We ran HSE06 on Ag2 K2 S4 Th1 [C2/m] (+1.6% [100] uniaxial strain) and found that its calculated band gap is 2.43 eV.
When Cd2 Hg1 Se1 Te2 [Imm2] is calculated with HISS, the calculated band gap is 1.18 eV.
When ordered MgSe0.6Te0.4 [Imm2] is calculated with HSE06, the calculated band gap is 2.73 eV.
When HfTa2WO10 [P4] (on the lattice of HfV2WO10) is calculated with HSE06, the calculated band gap is 3.15 eV.
We ran HSE06 on Li3 P1 Se4 [P-43m] (in the Li3PS4 lattice) and found that its calculated band gap is 2.90 eV.
When pyrite-type SiO2 [Pa-3] (at 6 GPa) is calculated with HSE06, the calculated band gap is 6.93 eV. When SiO2 (hexagonal, P3121) at ambient pressure is measured, the band gap is 8.9 eV (direct).
We ran HSE06 on Co1 Ni1 Pt2 [P4/mmm] and found that its calculated band gap is 0.00 eV.
We ran PBEsol+D3(BJ) on alpha-RbN3 and found that its calculated band gap is 4.30 eV.
We ran PBEsol+DMFT on Ge2 Ir1 Ni2 Pt1 [P4mm] and found that its calculated band gap is 0.00 eV.
When MgScCu4 [F-43m] is calculated with r²SCAN, the calculated band gap is 0.00 eV.
When FePtCu2 [P4mm] is calculated with TM, the calculated band gap is 0.00 eV.
We ran GLLB-SC on 3R-AgGaO2 and found that its calculated band gap is 1.61 eV. Experiment gives it an optical gap of 2.4 eV (powder, optical onset).
We ran DD-RSH-CAM on AlB5N6 [P3m1] (+2.25% biaxial strain in the (0001) plane, other dimensions held) and found that its calculated band gap is 6.02 eV.
We ran r²SCAN on Pb1 Rh2 Sn3 [Fmm2] (pressure: 12 GPa) and found that its calculated band gap is 0.00 eV.
We ran r²SCAN on Cr1 Ta3 [Pm-3n] and found that its calculated band gap is 0.00 eV.
We ran AM05 on beta-W (+1.5% (001) biaxial strain) and found that its calculated band gap is 0.00 eV. Experimentally, unstrained W (β, Pm-3n) has a band gap of 0 eV (a metal, no gap).